Computed values

According to PBEsol, neutral Tl<sub>i</sub> in Tl<sub>3</sub>CoCl<sub>5</sub> (space group I4/mcm, No. 140) (simulation box of 36 atoms) (remark: doubtful: it relaxed to a cell whose proportions differ from the given one's by over 8%) has a total spin moment per cell of 11 Bohr magnetons and a maximum atom-resolved spin moment of 2.233 Bohr magnetons. At the PET-MAD-S 1.6 (machine-learned potential) level, the (001) facet of Sr<sub>2</sub>SnS<sub>3</sub> (space group C2/c, No. 15) (11.9 Å thin film) shows a surface energy σ of 0.5 J m⁻². According to PBEsol, tetragonal double perovskite Cs<sub>2</sub>AgAuCl<sub>6</sub> has a volume per atom of 28 Å³/atom. As measured, Cs2AgAuCl6 (I4/mmm) has a volume of 29.98 Å³/atom (diffraction). According to HSE06, the (100) facet of Sr<sub>2</sub>HfS<sub>4</sub> (space group Pbam, No. 55) (10.9 Å thin film) has a calculated minimum direct band gap of 2.349 eV. According to PBEsol, Pd<sub>5</sub>Sn (space group Cmmm, No. 65) has a ΔH<sub>f</sub> of -0.4 eV atom⁻¹. At the r2SCAN level, neutral Fe<sub>Co</sub> (site 2 of 2) in Fe<sub>5</sub>Co<sub>3</sub> (space group P4/mmm, No. 123) (iron-rich, 32 atoms/cell) shows a formation enthalpy of 0.0 eV. According to r2SCAN+rVV10, the (10-10) facet of ScAl<sub>2</sub> (space group P6<sub>3</sub>/mmc, No. 194) (13.8 Å thin film) has a N(E) within ~0.2 eV of E<sub>F</sub> of 0.647 states/eV per atom. According to MS-B86bl, the (100) facet of YPt<sub>3</sub>As (space group I4mm, No. 107) (4.0 Å thin film) has a work function φ of 3.8 eV. At the PBEsol level, a (110) film of YMnAu4 (about 8 Å thick) shows an a-axis length of 4.983 angstrom, a b of 8.790 angstrom, an average nearest-neighbor distance of 2.796 angstrom and a vertical distance between the top and bottom atoms of 5.381 angstrom. According to r2SCAN, Ca<sub>4</sub>SnGeTe<sub>6</sub> (space group C2/m, No. 12) has a bulk modulus B<sub>0</sub> of 42 GPa. According to HSE06, Ag<sub>Nb</sub> in NbO (niobium monoxide) (space group Pm-3m, No. 221) (1-in-12 replacement) has a ΔE<sub>sub</sub> of 3.8 eV. According to HISS, the (101) facet of Y<sub>5</sub>CuGa<sub>4</sub> (space group P4/mmm, No. 123) (10.2 Å thin film) (remark: doubtful: it includes the strain energy of another functional's geometry) has a surface energy σ of 1.4 J m⁻². According to PET-OMAD-S+D3(BJ) (machine-learned potential), Sn substituting for Si (site 3 of 5) in 15R-SiC (space group R3m) (1 in 20) has a ΔE<sub>sub</sub> of 3.1 eV. According to PBEsol, the (010) facet of V<sub>2</sub>Se<sub>3</sub> (space group Cm, No. 8) (20.6 Å thin film) has a N(E) within ~0.2 eV of E<sub>F</sub> of 0.536 states/eV per atom, a spin polarisation near the Fermi level of -2.86 % and a maximum atom-resolved spin moment of 0.891 Bohr magnetons. According to r2SCAN, CsRbH<sub>2</sub>Cl<sub>4</sub> (space group I422, No. 97) has a G<sub>H</sub> of 5.93 GPa, a Young's modulus E in the Hill approximation of 15.58 GPa, a single-crystal elastic constant C11 of 22.10 GPa, a single-crystal elastic constant C12 of 13.38 GPa, a single-crystal elastic constant C13 of 9.47 GPa and a single-crystal elastic constant C33 of 18.74 GPa. According to HSE03, the (010) surface of Pb3SnS4 (space group C2/m) (8.3 Å film) has an IP of 4.8 eV.